TaW₂Mo (P2/m) (-1% uniaxial deformation along [010]) was studied in PBEsol, where its V/N equals 15.9 Å^3/atom.

Within PBE+D3(BJ), MoSSe (P3m1) (+0.5% isotropic strain within the (0001) plane) is found to have a V/N of 18.6 Å^3/atom.

WSi₂ (P6/mmm) was studied in PET-OMat-S (machine-learned potential), where its V/N equals 14.1 Å^3/atom. Measurements on WSi2 (I4/mmm) find a volume of 13.48 Å³/atom (diffraction).

forsterite (Mg₂SiO₄) (at 4.5 GPa) was studied in rigid-ion Morse (force field), where its V/N equals 10.2 Å^3/atom. Experimentally, Mg2SiO4 (Pnma) at ambient pressure has a volume of 10.37 Å³/atom (diffraction).

Within r2SCAN, KBr (Pm3̄m) is found to have a V/N of 31.4 Å^3/atom. In experiments on KBr (Fm-3m), the volume is 35.69 Å³/atom (diffraction).

2H-SiC was studied in PBE, where its V/N equals 10.6 Å^3/atom. When it is measured, the volume is 10.34 Å³/atom (diffraction).

K2MnF4 (I4/mmm) (-0.5% biaxial strain in the (001) plane) was studied in SevenNet-l3i5+D3(BJ) (machine-learned potential), where its V/N equals 16.8 Å^3/atom.

Within r2SCAN, NaBiTi₂O₆ (Fm3̄m) is found to have a V/N of 11.5 Å^3/atom.

HfZrO₄ (Pc) (at 5 GPa) was studied in PBE, where its V/N equals 11.4 Å^3/atom.

Within PBEsol, LaMoP3 (Ama2) is found to have a V/N of 23.3 Å^3/atom.

Within rev-vdW-DF2, Li₂AuSn (F4̄3m) (-2.4% isotropic strain within the (111) plane) is found to have a V/N of 17.0 Å^3/atom. As measured, unstrained Li2AuSn (F-43m) has a volume of 16.68 Å³/atom (diffraction).

Within SevenNet-0 (machine-learned potential), Sr₂BiTaO₆ (P4/mmm) is found to have a V/N of 15.6 Å^3/atom.

Within r2SCAN, CaSnZr2O6 (P4/mmm) is found to have a V/N of 14.1 Å^3/atom.

Within MACE-MPA-0+D3(BJ) (machine-learned potential), Ga4Te2SeS (P3m1) is found to have a V/N of 26.4 Å^3/atom.

Within RPBE, NiZrF₆ (Fm3̄m) is found to have a V/N of 17.1 Å^3/atom.

Within PBE, MnCoNi₂ (Pmmm) (-3% uniaxial deformation along [001]) is found to have a V/N of 11.1 Å^3/atom.

HfZrN2 (P4/mmm) (+1% uniaxial strain along [100]) was studied in rev-vdW-DF2, where its V/N equals 11.9 Å^3/atom.

Within r2SCAN, WTiS₄ (Imma) (at 10 GPa) is found to have a V/N of 16.6 Å^3/atom.

Within PBEsol, GaAl₃N₄ (Pm) (Pm chemical order, 42% hetero-pairs) is found to have a V/N of 10.7 Å^3/atom.

In2PSb (P-4m2) was studied in PBEsol, where its V/N equals 29.7 Å^3/atom.

Na₂HCl (R3̄m) was studied in PET-MAD-S 1.6 (machine-learned potential), where its V/N equals 18.5 Å^3/atom.

SrCaMg₄ (P6₃mc) (-3% isotropic strain within the (0001) plane) was studied in PET-OMat-S (machine-learned potential), where its V/N equals 28.4 Å^3/atom.

Within PET-OMat-S (machine-learned potential), WMoC (P3m1) (-4.5% uniaxial deformation along [11̄00]) is found to have a V/N of 12.4 Å^3/atom.

Within PBEsol, RuAl₂ (I4/mmm) (at 4 GPa) is found to have a V/N of 13.5 Å^3/atom.

SnCSe₄ (C2/m) was studied in PBEsol, where its V/N equals 23.9 Å^3/atom.

Within GFN1-xTB (tight binding), Sn₃Ge (C2/m) (-0.75% uniaxial deformation along [100]) (remark: doubtful: it relaxed to a cell whose proportions differ from the given one's by over 8%) is found to have a V/N of 21.3 Å^3/atom.

Within PET-MAD-S 1.6 (machine-learned potential), B4As3Sb (Cm) (-1% biaxial strain in the (001) plane) is found to have a V/N of 14.5 Å^3/atom.

Al₃NSb₂ (P3m1) (-3.6% isotropic strain within the (0001) plane) was studied in MACE-MPA-0 (machine-learned potential) (remark: doubtful: it relaxed to a cell whose proportions differ from the given one's by over 8%), where its V/N equals 21.1 Å^3/atom.

CuAu-ordered Ga₂AsP (-3% isotropic strain within the (001) plane) was studied in PBEsol, where its V/N equals 20.6 Å^3/atom.

Within EAM (force field), CsCl-type TaW is found to have a V/N of 16.8 Å^3/atom.

Within GFN1-xTB (tight binding), Sn2GeSi7 (Cm) (+2% biaxial strain in the (010) plane) is found to have a V/N of 24.3 Å^3/atom.

Within MACE-MPA-0 (machine-learned potential), Ti₃WC₄ (Pm3̄m) is found to have a V/N of 10.1 Å^3/atom.